DFT results

monoclinic BiSb3Se2S4 in Pm was studied in PBEsol0, where its theoretical energy band gap equals 1.13 eV.

Within LDA, the (110) surface plane of orthorhombic TiVGe4 in F222 (6.5-Å-thick slab) is found to have a theoretical energy band gap of 0.00 eV.

Within HSE06@PBE, Ge4SSe3 in Pmc21 is found to have a theoretical energy band gap of 1.24 eV. In the lab, GeS0.25Se0.75 (alloy, Pnma) shows a band gap of 1.27 eV (nanostructure, diffuse reflectance).

Within PBEsol, the (11-20) surface plane of hexagonal IrCu in P-6m2 (6.6-Å-thick slab) is found to have a theoretical energy band gap of 0.00 eV.